First-principles data

Crystal; Symmetry; Theory; Cell volume per atom [Å^3/atom]; observed
trigonal ordered AlP0.5Sb0.5; P3m1; PBEsol; 24.6; -
KAgTe; P4/nmm; PBEsol; 29.3; -
rhombohedral Bi2Se3; R-3m; LDA; 27.6; volume = 28.38 Å³/atom (diffraction)
orthorhombic YIn2N3; Immm; PBE; 13.6; -
body-centered cubic Ta; -; PET-OMat-S (machine-learned potential); 18.2; volume = 18.01 Å³/atom (diffraction)
InP; -; PBEsol; 25.4; volume = 25.03 Å³/atom (diffraction)
orthorhombic ordered KAg4Te1.5Se1.5; Pmm2; PBEsol; 24.4; -
cubic LaCoTe; F-43m; SevenNet-0 (machine-learned potential); 23.4; -
tetragonal Co2ZnSn; P4/mmm; MACE-MPA-0 (machine-learned potential); 13.5; -
Pt4Te7S; P3m1; rVV10; 25.9; -
tetragonal Ge3C; P-4m2; GFN1-xTB (tight binding); 18.3; -
monoclinic Al3NPSb; Cm; r2SCAN; 18.6; -
orthorhombic PtPd3Si2Ge2; Cmc2_1; PET-OMat-S (machine-learned potential); 15.9; -
orthorhombic PdSi; Pmmn; PET-OMAD-S (machine-learned potential); 14.0; PdSi (Pnma): volume = 14.51 Å³/atom (diffraction)
tetragonal ordered Mg0.5Zn0.5Te; P-4m2; SevenNet-l3i5 (machine-learned potential); 32.1; -
hexagonal AuBeSb; P6_3mc; PBEsol; 19.6; -
trigonal HfWC; P3m1; PBE; 14.1; -
monoclinic ordered Sn0.4Ge0.6S0.4Te0.6; Cm; PBEsol; 25.1; -
monoclinic ZnGeCl6; C2; rev-vdW-DF2; 23.2; -
monoclinic SnSi3CGe3; Cm; PBEsol; 19.4; -
cubic ordered InAs0.25Sb0.75; P-43m; PBEsol; 33.0; -
cubic ordered AlAs0.75P0.25; P-43m; PET-MAD-S 1.6+D3(BJ) (machine-learned potential); 22.0; -
PtPdGe; P-62m; PET-OMat-S (machine-learned potential); 15.8; -
CuAu-ordered In0.5Ga0.5P; -; LDA; 22.3; -